Formula; Space group; System; Functional; Remark; Calculated smallest direct gap [eV]; experiment
ordered CdS₀.₄Se₀.₄Te₀.₂; I4̄m2; under biaxial strain of -0.75% in the (100) plane; r2SCANh; -; 1.466; -
HfSnS4; P21/m; -; GW (G0W0 from PBE); -; 0.989; -
Al₃As₂Bi; P3m1; with the lattice vectors of Al₃As₂Sb; PBEsol0; -; 1.178; -
cubic K3Sb; Fm-3m; at 4 GPa; DFT-LDA; -; 1.786; K3Sb (cubic, Fm-3m): band gap = 1.4 eV (p-type)
Bi2LuAlO6; P4/mmm; -; HSEsol; -; 0.467; -
In8SeSTe6; Cmm2; +3% uniaxial strain along [010]; HSE06 hybrid DFT; -; 0.445; -
Ga2AlPAs2; Cm; +1% biaxial strain in the (001) plane; HSE06@PBE; -; 1.977; -
TiGe; F-43m; -; RPBE; -; 0.354; -
ScCu₂InO₄; P3̄m1; under biaxial strain of +3% in the (0001) plane; HSE06 hybrid DFT; -; 2.890; -
Ta2O5; Cm; -1.6% uniaxial strain along [001]; GGA-PBE; -; 3.128; unstrained Ta2O5 (Amm2): band gap = 4.0 eV (powder, diffuse reflectance)
BaSrHfGeO₆; F4̄3m; -; GGA-PBEsol; -; 4.342; -
AgInSeS; I2₁2₁2₁; under biaxial strain of -1% in the (010) plane; HSE06@PBE; -; 1.053; -
BeSiCS; -; 2D form; PBE+D3(BJ); -; 1.855; -
loellingite iron diarsenide; -; with the lattice vectors of RuAs₂; HSE06 hybrid DFT; doubtful: the step to a band edge, which was taken from another method's bands, may not hold here; 1.363; -
inverse spinel Cd2SnO4; Imma; -; GGA-PBEsol; -; 0.173; -
ordered ZnSe₀.₅Te₀.₅; P3m1; -; HSE06@PBE; -; 1.198; ZnSe0.5Te0.5 (alloy, F-43m): band gap = 2.3 eV
MgZn₂O₃; P3m1; under 4 GPa; HSE06@PBE; -; 3.138; MgZn2O3 (alloy, P63mc): band gap = 3.99 eV (film, optical transmission)
KMgBi; P4/nmm; -; GGA-PBE; -; 0.459; band gap = 0.02 eV (single crystal, 5.2 K, scanning tunnelling spectroscopy)
Li₂SbBiO₆; R3; -; GGA-PBEsol; -; 1.882; -
Cd4HgTe5; I-4; -; HSE06@PBE; -; 1.135; Cd4HgTe5 (alloy, F-43m): band gap = 1.05 eV (300 K, optical transmission)
Ge₂BiSbTe₅; R3m; -; PBE0; doubtful: the step to a band edge, which was taken from another method's bands, may not hold here; 0.858; -
Ga4TeSeS2; P3m1; +1.5% biaxial strain in the (0001) plane, other dimensions held; rVV10; -; 0.165; -
HfSnO₄; P4̄m2; -; HSE06 hybrid DFT; -; 3.393; -
Au2O3; Fdd2; -; HSE06@PBE; -; 2.777; -
bismuth trisulfide; R3̄m; -; HSE06@PBE; -; 1.062; Bi2S3 (Pnma): smallest direct gap = 1.7 eV (electrodeposited film)
ordered W₀.₅Mo₀.₅S₂; P6̄m2; under biaxial strain of -3% in the (0001) plane; PBE0; -; 3.312; unstrained W0.5Mo0.5S2 (alloy, P63/mmc): smallest direct gap = 1.85 eV (photoluminescence)
GeF2; P42/mnm; -; HSE06 hybrid DFT; -; 4.186; -
sodium lanthanum titanate; P4/mmm; with the lattice vectors of NaLaZr₂O₆; LAK; -; 2.347; -
2H-gallium(III) phosphide; -; -; HSE06 hybrid DFT; -; 1.986; GaP (P63mc): band gap = 2.19 eV (nanostructure, film, 10 K, photoluminescence excitation)
rutile-type silicon dioxide; -; [110] axis strained uniaxially by +4.5%; GW (G0W0 from PBE); -; 7.448; unstrained SiO2 (P42/mnm): optical gap = 8.75 eV (single crystal, 290 K, optical absorption threshold)
Li2SnN2; P-3m1; +1.5% uniaxial strain along [0001]; GGA-PBE; -; 2.227; -
AgBiTa₄O₁₂; P1̄; -; HSE03; -; 3.714; -